## Y2TeSeF2 (C2/m, No. 12)
LDA results
hole eff. mass (directional harmonic avg.): 0.324 m_e

## cubic GeTe
LAK results
computed minimum direct band gap: 0.207 eV

## CuSiO3 (Pmma, No. 51), ε_biax = -1% in the (001) plane
RS-DDH results
remark: not the ground state
total magnetic moment per atom: 0.20 Bohr magnetons per atom

## Ta2W3CN4 (P-6m2, No. 187)
PBEsol results
atomic volume: 10.4 Å3/atom

## TeBr3 (Cm, No. 8), pressure: 1 GPa
HSE06+D3 results
unit-cell edge length a: 6.727 Å
unit-cell edge length b: 11.66 Å
unit-cell edge length c: 7.087 Å
crystallographic density Dx: 4.633 g/cc
average nearest-neighbor distance: 2.613 Å
shortest bond length from Br to its first coordination sphere: 2.538 Å

## Ti3Pt3Ge2Si (P3m1, No. 156)
r²SCAN results
remark: without LO-TO splitting
highest phonon wavenumber at q = 0 (without LO–TO splitting): 325 cm-1

## ZrGeSb (P4/nmm), +2% uniaxial strain along [001]
SevenNet-l3i5 (machine-learned potential) results
lowest Γ-point phonon frequency excluding acoustic modes (imaginary reported as negative): 52.82 cm-1

## BaCa3Te4 (P4/mmm, No. 123)
SevenNet-l3i5+D3(BJ) (machine-learned potential) results
arithmetic mean of the Voigt and Reuss shear moduli: 17.51 GPa
E_VRH: 45.27 GPa
elastic modulus C11: 58.11 GPa
elastic modulus C12: 34.30 GPa
elastic modulus C13: 16.13 GPa
elastic modulus C33: 79.03 GPa

## NbP4 (C2/c, No. 15), keeping the MoP4 lattice
r²SCAN results
near-Fermi-level density of states (DOS, window half-width ≈ 0.2 eV): 0.390 states/eV per atom

## Cu2ZnSnS4 (I-42m)
r²SCAN results
remark: without LO-TO splitting
highest phonon wavenumber at q = 0 (without LO–TO splitting): 349 cm-1
measured: Cu2ZnSnS4 (I-4): highest zone-centre phonon = 352 cm⁻¹ (single crystal, polarised Raman scattering)

## SrSn2Te3 (P-3m1, No. 164)
HSE06 results
computed band gap Eg: 1.06 eV

## KAgCl2 (R-3m, No. 166)
PBEsol+D3(BJ) results
remark: doubtful: it relaxed to a cell whose proportions differ from the given one's by over 8%
computed minimum direct band gap: 3.847 eV

## Al4As3Sb (R3m, No. 160)
r²SCAN results
atomic volume: 24.4 Å3/atom

## TiMo2Si6 (C222, No. 21)
PBEsol results
room-temperature resistivity: 68.2 μΩ cm

## ZnSiN2 (I-42d)
HISS results
elastic Debye temperature θD: 806.0 K

## ZrIrPtNi (Pmmm, No. 47)
PBEsol results
formation energy: -0.76 eV/atom